Computed values

Pt2CuAl in P4/mmm, tetragonal / PBEsol / lattice constant a 3.944 Å / lattice constant c 3.500 Å
La4S5O(010) surface in Cm, monoclinic, 4.3-Å-thick slab / PBE / ionization energy 5.17 eV
Mg3Au(0001) surface in P6_3/mmc, hexagonal, 12.8-Å-thick slab / AM05 (remark: doubtful: it includes the strain energy of another functional's geometry) / surface energy 0.93 J/m2
Zr2W2C3 in R3m, V substituting for W (site 1 of 2), 1 in 8 / PBEsol / density of states within about 0.4 eV of the Fermi level 0.392 states/eV per atom
CoAl in P4/mmm, Zn substituting for Al, under -0.5% of biaxial strain in the (001) plane, 1 in 16 / PBE / density of states within about 0.4 eV of the Fermi level 0.423 states/eV per atom
NbMoAl10 in R-3 / r²SCAN / density of states within about 0.4 eV of the Fermi level 0.211 states/eV per atom
rhombohedral LaOF, neutral Cu in an interstitial position, 24-atom host supercell, chemical potentials taken from the elemental phases / PBEsol / defect formation energy 4.24 eV
Ta2O5 in Cmmm, orthorhombic, Ta-site Nb, substituted fraction x = 1/8 / PBE / substitution energy 0.48 eV
Mg6SSe2Te3 in Cm, monoclinic / PBE / mean distance from Mg to its 4 nearest neighbours 2.688 Å
TiC, (001) film, about 9 Å thick, with Hf for the outermost Ti / LDA / computed band gap 0.00 eV
V2CAs in P63/mmc, (11-20) surface, 6.1 Å film / PBEsol / work function 4.48 eV
TaMoN2 in P-3m1, trigonal / r²SCAN / density of states within about 0.4 eV of the Fermi level 0.409 states/eV per atom
Ga6PN2As3 in P31m / PBEsol (remark: doubtful: it includes the strain energy of another functional's geometry) / energy of formation -0.20 eV/atom
TaSi3C4 in P3m1, neutral Si vacancy (site 2 of 3), 32-atom cell / r²SCAN / density of states within about 0.4 eV of the Fermi level 0.221 states/eV per atom
corundum-type Ti2O3 in R-3c / MACE-MPA-0 (machine-learned potential) / volume 10.6 Å³/atom; vs experimental value: volume 10.53 Å³/atom (diffraction)
rhombohedral FeF3 in R-3c, rhombohedral, neutral Kr in an interstitial position, 32 atoms per supercell / r²SCAN (remark: not the ground state; doubtful) / net spin moment of the cell 40 μB / largest spin moment on one atom 4.322 μB